Computed values

Task: estimate the GLLB-SC result for HfAsI [P3m1] (+2% biaxial strain in the (0001) plane).
Answer: calculated band gap 2.0 eV

Task: estimate the r²SCAN+D3(BJ) result for GaAlAs2 [Cm].
Answer: calculated band gap 1.4 eV

Q: What does PBEsol give for Cs2PbSnI6 [P4/mmm]?
A: The calculated band gap is 0.8 eV.
Measurements on Cs2PbSnI6 (alloy, Pnma) find a band gap of 1.35 eV (film, optical absorption onset).

Task: estimate the PBE result for cubic Fe$_{3}$Sn [Fm$\bar{3}$m, #225] (AFM, alternating (110) planes).
Answer: calculated band gap 0.0 eV

Task: estimate the PBEsol result for MgFBr [P63/mmc] (+2.4% uniaxial strain along [1-100], other dimensions held).
Answer: calculated band gap 3.7 eV

Task: estimate the TPSS result for tetragonal Hf$_{2}$Ni [I4/mcm, #140].
Answer: calculated band gap 0.0 eV
In experiments on it, the band gap is 0 eV (C16, a metal, no gap).

Q: What does r2SCAN give for ZrTiS4 [P-3m1] (-2.4% biaxial strain in the (0001) plane)?
A: The calculated band gap is 0.2 eV.

Q: What does mBJ give for Sr2ZrTiO6 [I4/m]?
A: The calculated band gap is 3.7 eV.

Q: What does PBEsol give for orthorhombic Ni$_{2}$InBi [Pmn2$_{1}$, #31] (uniaxial ε_[010] = +3.6%, ε$_{⊥}$ = 0)?
A: The calculated band gap is 0.0 eV.

Task: estimate the SCAN result for orthorhombic SnSiO$_{4}$ [Cmmm, #65] (under biaxial strain of -1.5% in the (100) plane).
Answer: calculated band gap 3.1 eV

Task: estimate the PBEsol result for orthorhombic RuNiAl$_{2}$ [Pmn2$_{1}$, #31].
Answer: calculated band gap 0.0 eV

Q: What does GLLB-SC give for orthorhombic InAlPAs [Pmm2, #25] (uniaxial ε_[001] = +1%, ε$_{⊥}$ = 0)?
A: The calculated band gap is 2.0 eV.

Task: estimate the HSE06@PBE result for spinel cadmium aluminate (uniaxial ε_[001] = +1.6%, ε$_{⊥}$ = 0).
Answer: calculated band gap 4.3 eV

Q: What does PBEsol give for tetragonal sodium disilicate [P4/mmm, #123] (under biaxial strain of +0.5% in the (100) plane)?
A: The calculated band gap is 1.3 eV.

Q: What does PBE give for trigonal Sc$_{2}$Ge$_{2}$Se$_{5}$ [P$\bar{3}$m1, #164]?
A: The calculated band gap is 0.8 eV.

Q: What does WC give for orthorhombic MgSc$_{2}$V$_{2}$Cd [Cmmm, #65] (under biaxial strain of +2.4% in the (001) plane)?
A: The calculated band gap is 0.0 eV.